First-principles data

CsCl-type TmAu [Pm-3m]
functional: rVV10
atomic volume: 22.9 A^3/atom
measured: volume 21.73 Å³/atom (diffraction)

pyrite-type NiSe₂
functional: PBE+U
atomic volume: 19.6 A^3/atom
measured: volume 17.65 Å³/atom (diffraction)

C15 CaAl₂ [Fd-3m]
functional: r2SCAN
atomic volume: 21.2 A^3/atom
measured: volume 21.49 Å³/atom (diffraction)

SbSeI [Pnma]
functional: PBEsol
atomic volume: 30.8 A^3/atom
measured: volume 31.15 Å³/atom (diffraction)

orthorhombic CuGeO3 [Pmma]
functional: PBE+D3
atomic volume: 12.3 A^3/atom
measured: volume 11.98 Å³/atom (diffraction)

B2 ErAu
functional: r2SCAN+rVV10
atomic volume: 21.8 A^3/atom
measured: volume 22.08 Å³/atom (diffraction)

rhombohedral Sb₂Te₃
functional: r2SCANh
atomic volume: 34.1 A^3/atom
measured: volume 31.24 Å³/atom (diffraction)

Ba₂SmInTe₅ [Cmc2₁]
functional: LAK
atomic volume: 39.7 A^3/atom
measured: volume 35.76 Å³/atom (153 K, diffraction)

diaspore (AlO(OH)) [Pnma]
functional: BEEF-vdW
atomic volume: 7.7 A^3/atom
measured: volume 7.38 Å³/atom (diffraction)

Ni₃TeO₆ [R3]
functional: revTPSS
atomic volume: 10.4 A^3/atom
measured: volume 10.37 Å³/atom (292 K, diffraction)

cubic SiAs₂
functional: r2SCAN
atomic volume: 18.5 A^3/atom
measured: volume 18.21 Å³/atom (diffraction)

chalcopyrite LiInTe₂ [I-42d]
functional: optB86b-vdW
atomic volume: 33.4 A^3/atom

BN [F-43m]
functional: vdW-DF-cx
atomic volume: 5.9 A^3/atom
measured: volume 5.91 Å³/atom (diffraction)

NaAsS₂ [P2₁/c]
functional: revTPSS
atomic volume: 23.8 A^3/atom
measured: volume 23.13 Å³/atom (diffraction)

CoB [Pnma]
functional: RPBE
atomic volume: 7.9 A^3/atom
measured: volume 7.86 Å³/atom (diffraction)

anosovite-type Ta₃N₅
functional: PBEsol
atomic volume: 12.7 A^3/atom
measured: volume 12.82 Å³/atom (diffraction)